First-principles data

Within PET-OMat-S (machine-learned potential), Al₃GaCu₂ (Pmmm) (remark: without LO-TO splitting) is found to have an ω_max(Γ) of 338 cm^-1.
AlGaP₂ (P4̄m2) (+1.5% uniaxial deformation along [100]) was studied in DFT-PBEsol (remark: without LO-TO splitting), where its ω_max(Γ) equals 433 cm^-1.
SiGe (P3m1) (ε_biax = +1% in the (101̄0) plane) was studied in PET-MAD-S 1.6 (machine-learned potential) (remark: without LO-TO splitting), where its ω_max(Γ) equals 477 cm^-1. In the lab, Si0.5Ge0.5 (diamond-type random alloy, Fd-3m) shows a highest zone-centre phonon of 490 cm⁻¹ (film, 300 K, Raman scattering).
GeSiO₄ (Cmmm) (+2% uniaxial deformation along [010]) was studied in DFT-PBE (remark: without LO-TO splitting), where its ω_max(Γ) equals 825 cm^-1.
CuAu-ordered GaInP2 (P-4m2) was studied in DFT-PBEsol (remark: without LO-TO splitting), where its ω_max(Γ) equals 337 cm^-1. Measurements on GaInP2 (alloy, F-43m) find a highest zone-centre phonon of 372 cm⁻¹ (infrared transmission).
Within WC, Cs2SnI6 (Fm-3m) (+1% uniaxial strain along [111]) (remark: without LO-TO splitting) is found to have an ω_max(Γ) of 164 cm^-1.
Within DFT-PBE, Si5C4Ge (I-4) (-1% biaxial strain in the (001) plane) (remark: without LO-TO splitting) is found to have an ω_max(Γ) of 769 cm^-1.
Within PET-OMat-S+D3(BJ) (machine-learned potential), GaSrGeH (P3m1) (ε_biax = -1% in the (101̄0) plane) (remark: without LO-TO splitting) is found to have an ω_max(Γ) of 1169 cm^-1.
GeSSe (P3m1) was studied in r2SCAN+rVV10 (remark: without LO-TO splitting), where its ω_max(Γ) equals 386 cm^-1.
SrBaAs (Imm2) was studied in MACE-MPA-0 (machine-learned potential) (remark: without LO-TO splitting), where its ω_max(Γ) equals 128 cm^-1.
antiperovskite Ca3PbO (Pm-3m) (at 3 GPa) was studied in DFT-PBE (remark: without LO-TO splitting), where its ω_max(Γ) equals 295 cm^-1.
TlAgNiF4 (I4mm) was studied in PET-OMat-S (machine-learned potential) (remark: without LO-TO splitting), where its ω_max(Γ) equals 418 cm^-1.